In the lab, Cs2MnS2 (Ibam) shows a volume of 33.54 Å³/atom (diffraction). We ran DFT (r2SCAN) on Cs2MnS2 in Ibam and found that its cell volume per atom is 32.9 Å^3/atom.

We ran DFT (r2SCAN) on MnTi₁₅S₃₂ in Cm and found that its cell volume per atom is 19.6 Å^3/atom.